Simulation summary

According to HSE06, S_{Se} in stannite Cu2HgSnSe4 (1 of 16 replaced) has a theoretical widest gap near the Fermi level of 0.392 eV and a theoretical gap between filled and empty levels of 0.392 eV. As measured, undoped Cu2HgSnSe4 (stannite, I-42m) has a band gap of 0.17 eV (300 K, direct).

According to GW (G0W0@r2SCAN), MgCd3Te4 (magnesium cadmium telluride) (Amm2) has a theoretical widest gap near the Fermi level of 1.777 eV and a theoretical gap between filled and empty levels of 1.777 eV.

According to HISS+SOC, Cs2ZrSe3 (Cmcm) has a theoretical widest gap near the Fermi level of 2.557 eV and a theoretical gap between filled and empty levels of 2.557 eV.

At the r2SCAN+D3(BJ) level, V_{Al}⁰ (site 1 of 2) in AlSeO4F (P-1) (supercell of 28 atoms) shows a theoretical widest gap near the Fermi level of 3.169 eV and a theoretical gap between filled and empty levels of 0.000 eV.

At the HSE06 level, V_{Ga}⁰ (site 3 of 3) in Ga6PAs5 (P-4m2) (supercell of 24 atoms) shows a theoretical widest gap near the Fermi level of 1.153 eV and a theoretical gap between filled and empty levels of 0.000 eV.

At the HSE06 level, Na3TaS4 (sodium tantalum sulfide) (I-42m) shows a theoretical widest gap near the Fermi level of 3.765 eV and a theoretical gap between filled and empty levels of 3.765 eV.

According to rev-vdW-DF2, NaAlPO4F (C2/c) has a theoretical widest gap near the Fermi level of 5.723 eV and a theoretical gap between filled and empty levels of 5.723 eV.

According to HISS+SOC, a nanosheet of SiSbSe3 has a theoretical widest gap near the Fermi level of 1.809 eV and a theoretical gap between filled and empty levels of 1.809 eV.

According to HSE06, As_{Sb} (site 5 of 6) in Ga5AlSb6 (gallium aluminum antimonide) (Pm) (1 of 12 replaced) has a theoretical widest gap near the Fermi level of 0.574 eV and a theoretical gap between filled and empty levels of 0.574 eV.

According to HSE06+D3, Se_{Pt}⁰ (next to 6 S) in Sn2Pt2S5Se3 (P3m1) (supercell of 36 atoms) has a theoretical widest gap near the Fermi level of 0.901 eV and a theoretical gap between filled and empty levels of 0.901 eV.

At the HSE06 level, Er substituting for Sc in wolframite-type ScNbO4 (P2/c) (1 in 4) (remark: doubtful) shows a theoretical widest gap near the Fermi level of 5.144 eV. In the lab, undoped ScNbO4 (monoclinic wolframite-type, P2/c) shows a band gap of 4.8 eV (powder, UV-vis diffuse reflectance).

According to HSE06, Sb_{S} in CsSnTe2S (P-1) (1 of 6 replaced) has a theoretical widest gap near the Fermi level of 0.729 eV and a theoretical gap between filled and empty levels of 0.000 eV.